DFT results

When Cs2Nb3Tc3S6 (Pm) is calculated with DFT-r2SCAN, the volume is 24.6 Å³/atom.

We ran DFT-r2SCAN on Hf2Co5NiB2 (P4/mbm) and found that its volume is 11.1 Å³/atom.

We ran DFT-r2SCAN on Ta2V3Co (P6_3/mmc) and found that its volume is 14.3 Å³/atom.

We ran DFT-r2SCAN on Tl2Pb7S10 (R3m) and found that its volume is 27.4 Å³/atom.

We ran DFT-r2SCAN on Ca3Co7Ni2B6 (Cmmm) and found that its volume is 10.7 Å³/atom.

When Ni5V2O8F4 (P-1) is calculated with DFT-r2SCAN, the volume is 11.0 Å³/atom.

When Cs2Te5 (Cmcm) is calculated with r²SCAN+rVV10, the volume is 41.7 Å³/atom.

We ran DFT-r2SCAN on Li5Cl2F3 (P4/nmm) and found that its volume is 12.3 Å³/atom.

We ran DFT-PBE on B20 FeGe (P213) and found that its volume is 12.7 Å³/atom. When it is measured, the volume is 12.89 Å³/atom (diffraction).

When Sr2AlPaO6 (I4/m) is calculated with DFT-PBE, the volume is 13.6 Å³/atom.

When ThAu2 (P6/mmm) is calculated with DFT-r2SCAN, the volume is 22.7 Å³/atom. As measured, it has a volume of 22.06 Å³/atom (diffraction).

When TiFeBeSi (F-43m) is calculated with DFT-r2SCAN, the volume is 11.0 Å³/atom.

We ran r²SCAN+D4 on AuS2I (Pnnm) and found that its volume is 27.5 Å³/atom.

When CuS (R-3m) is calculated with DFT-r2SCAN, the volume is 17.3 Å³/atom. Experimentally, CuS (P63/mmc) has a volume of 17.01 Å³/atom (diffraction).

When LiNi3O6 (R3) is calculated with r²SCAN+U, the volume is 8.7 Å³/atom.

We ran DFT-r2SCAN on Pr2AlCrO6 (R-3) and found that its volume is 11.2 Å³/atom.

When Li5BO4 (Pmmn) is calculated with DFT-PBE, the volume is 8.2 Å³/atom.

We ran DFT-r2SCAN on Er3Pd2B14 (Cmmm) and found that its volume is 10.4 Å³/atom.

When Cs4Ag2Te3 (Fmm2) is calculated with DFT-r2SCAN, the volume is 51.8 Å³/atom.

When RhIrPt7B (R3m) is calculated with DFT-r2SCAN, the volume is 14.2 Å³/atom.

We ran DFT-r2SCAN on L10 VRh and found that its volume is 13.4 Å³/atom. In the lab, it shows a volume of 13.58 Å³/atom (diffraction).

We ran DFT-r2SCAN on ZnMn2O4 (I4_1/a) and found that its volume is 10.6 Å³/atom. In experiments on ZnMn2O4 (I41/amd), the volume is 10.80 Å³/atom (diffraction).

When SrY2TiO6 (P21) is calculated with r²SCANh, the volume is 12.9 Å³/atom.

When TlSbO3 (I4132) is calculated with r²SCAN+rVV10, the volume is 15.2 Å³/atom. In the lab, TlSbO3 (P6322) shows a volume of 17.40 Å³/atom (diffraction).